DFT results

r2SCAN+rVV10 run on stannite-type CZTSe finished: {001} Wulff area fraction = 19.7 %
r2SCAN+rVV10 run on ReO2F3 (Cmce), (111) surface finished: surface energy per unit area = 0.11 J m⁻²
HSE06 run on Ga5P3Te3 (Pc) finished: cell volume per atom = 24.9 A^3/atom
r²SCAN run on KBa7Sr8O16 (C2/m), (111) surface finished: surface energy per unit area = 0.48 J m⁻²
HSE06 run on spinel magnesium scandium selenide finished: calculated smallest direct gap = 2.03 eV, calculated E_gap with SO coupling = 1.88 eV [lab value: band gap = 2.3 eV (powder, optical absorption), optical gap = 2.3 eV (a weak edge, below a stronger one near 2.8 eV, at 295 K, from a Tauc plot of absorption, on a powder)]
r²SCAN run on Al8Mn4Ce (I4/mmm) finished: crystal density = 4.65 g cm⁻³, decomposition energy ΔEd (compound minus competing phases) = 2 meV atom⁻¹, cohesive energy of the solid = 3.86 eV per atom, density of states at the Fermi energy = 0.47 per eV per atom
r²SCAN run on orthorhombic magnesium silicon nitride (Pna2_1), Li at an interstitial site (Li_{i}) finished: relaxation volume of one Li interstitial = 9.2 Å³
HSE06 run on strontium peroxide (SrO2) (I4/mmm) finished: formation enthalpy = -1.90 eV per atom [lab value: formation enthalpy = -151.71 kcal/mol]
HSE06 run on thortveitite-type yttrium pyrosilicate finished: HSE06 minimum same-k energy spacing from the lowest conduction band to the next near the conduction band minimum (up to 5 eV) = 0.97 eV
r²SCAN run on HfScNaO4 (Pmc2_1) finished: total magnetic moment per atom = 0.00 μB/atom
r²SCAN run on Al2Zn2Pm(112) (I4/mmm) finished: adsorption energy of intact N2 (r²SCAN) = -0.38 eV
r²SCAN run on Pd4Nb5P4(110) (I4/m) finished: surface energy per unit area = 1.56 J m⁻²
PBEsol run on Ga4Ti2Y (I4/mmm) finished: cell volume per atom = 17.1 A^3/atom [lab value: volume = 17.65 Å³/atom (diffraction)]
r2SCAN+rVV10, with faces that a learned potential relaxed and DFT didn't run on SrCaO4 (C2/m) finished: 5 nm particle formation energy from slabs optimized with a machine learning potential rather than DFT = -2.077 eV per atom
r2SCAN+rVV10 run on ScSr2SbO6 (P2_1/c) finished: crystal density = 5.63 g cm⁻³, decomposition energy ΔEd (compound minus competing phases) = -101 meV atom⁻¹, cohesive energy of the solid = 5.84 eV per atom [lab value: ScSr2SbO6 (tetragonal): density = 5.49 g/cm³]
GW (G0W0@r2SCAN) run on RhBO3 (R-3c), start: r²SCAN finished: calculated energy gap = 2.86 eV